First-principles data

- CuAu5 (Cmmm): DFT-PBEsol volume 16.2 Å³ per atom
- rhombohedral ScTaC$_2$ (R$\bar{3}$m): DFT-HSE06 calculated band gap 0.00 eV
- trigonal Si$_4$CGe$_3$ (P3m1): DFT-r2SCAN lowest optical phonon at the zone centre (negative if imaginary) 65.46 cm⁻¹
- tetragonal Sc$_3$ZnAl$_2$ (P4/mmm): optPBE-vdW formation energy -0.45 eV per atom
- InP, biaxially strained by -0.75% in the (110) plane: DFT (LDA) volume 24.9 Å³ per atom; vs experimental value: unstrained InP (F-43m): volume 25.41 Å³/atom (diffraction)
- hexagonal LiBeAs (P6$_3$mc): MS-B86bl hole mass (harmonic mean over directions) 0.239 m_e
- rhombohedral InS (R$\bar{3}$m): rev-vdW-DF2 volume 26.8 Å³ per atom; vs experimental value: InS (Pnnm): volume 23.29 Å³/atom (diffraction)
- tetragonal Ba$_5$Sb$_2$OSe (P4/mmm): DFT-HSE06 formation energy -1.77 eV per atom
- IrPd3In4 (P4/mmm): DFT-r2SCAN volume 17.2 Å³ per atom
- orthorhombic Ga$_4$AlP$_4$Sb (Imm2), biaxially strained by -3% in the (001) plane: DFT-r2SCAN lowest optical phonon at the zone centre (negative if imaginary) 62.37 cm⁻¹
- Ba5Bi2OTe (P4/mmm): MACE-MPA-0 (machine-learned potential) lowest optical phonon at the zone centre (negative if imaginary) 29.37 cm⁻¹
- Ti4Pt4SnSi3 (P-43m): DFT-HSE06 calculated band gap 1.64 eV
- hexagonal HfMo$_2$Se$_2$Te$_4$ (P$\bar{6}$m2): r²SCAN+rVV10 (remark: without LO-TO splitting) highest zone-center phonon 287 cm⁻¹
- monoclinic CsRbAl$_2$S$_4$ (C2), ε_[010] = -3%, uniaxial: DFT-r2SCAN longest distance from Rb to its first shell of neighbours 3.734 Å, mean transverse strain 0.830 %
- monoclinic ScLu$_2$AlO$_6$ (C2/m): DFT-PBEsol hole mass (harmonic mean over directions) 1.212 m_e, shear modulus (Hill average) 72.06 GPa, Young's modulus (Hill average) 191.1 GPa, Poisson's ratio (Hill average) 0.326, longitudinal speed of sound in a polycrystal 5.970 km/s
- orthorhombic Ba$_3$Ti$_2$O$_7$ (Fmm2), ε_[010] = -2.25%, uniaxial: DFT-r2SCAN energy relative to the unstrained cell 3.624 meV/atom, uniaxial stress, positive in tension -3.606 GPa
- orthorhombic ordered GaP$_{0.75}$Sb$_{0.25}$ (Amm2), lattice parameters set to In$_4$P$_3$Sb values: GFN1-xTB (tight binding) lowest optical phonon at the zone centre (negative if imaginary) 53.77 cm⁻¹
- CuAu-type CuInS$_2$, biaxially strained by +1.5% in the (110) plane: BEEF-vdW volume 22.5 Å³ per atom; vs experimental value: unstrained CuInS2 (I-42d): volume 21.04 Å³/atom (diffraction)
- tetragonal Au$_3$Al$_2$ (I4/mmm): DFT-PBEsol bulk modulus 140 GPa
- K2TeS2 (Cmc21): HLE16 mean electronic relative permittivity 4.229, long-wavelength refractive index (mean over directions) 2.057
- hexagonal GdCuO$_2$ (P6$_3$/mmc), at 4.5 gigapascals: BLYP+U largest spin moment on one atom 6.833 μB
- Si7C (Pmm2), -0.8% uniaxial strain along [100]: WC volume 17.1 Å³ per atom
- Pb4CdTeSe4 (I4/m): DFT-r2SCAN electron effective mass 0.21 electron masses
- orthorhombic Au$_2$SiS$_3$ (Cmc2$_1$): DD-RSH-CAM calculated smallest direct gap 3.275 eV
- Ba2ZrTiO6 (Fm-3m), +1.5% uniaxial strain along [111]: DFT-r2SCAN (remark: doubtful: two programs disagree under PBEsol) static dielectric constant 182.7
- baddeleyite-type HfO$_2$, [001]–[010] shear strain: +3.38%: mBJ calculated band gap 5.68 eV; vs experimental value: unstrained HfO2 (monoclinic, P21/c): band gap 5.8 eV
- tetragonal MgPtPd$_2$ (P4/mmm), biaxially strained by -1% in the (001) plane: HSE12s calculated band gap 0.00 eV
- tetragonal AlIrZn$_2$ (I$\bar{4}$m2): DFT-HSE06 density of states within about 0.2 eV of the Fermi level 0.243 states/eV per atom, mean Fermi velocity 7.387 10⁵ m/s
- cubic Sr$_4$Au$_4$Bi$_3$Sb (P$\bar{4}$3m): MACE-MPA-0 (machine-learned potential) bulk modulus 44 GPa
- InSbO4 (Cmcm), on the lattice of InAsO4: DFT-PBEsol calculated smallest direct gap 0.946 eV
- rhombohedral Zn$_3$InAlSe$_6$ (R3): r²SCAN+D4 electron effective mass 0.17 electron masses
- CaCo2SiSb (Fmm2): SCAN+rVV10 calculated band gap 0.00 eV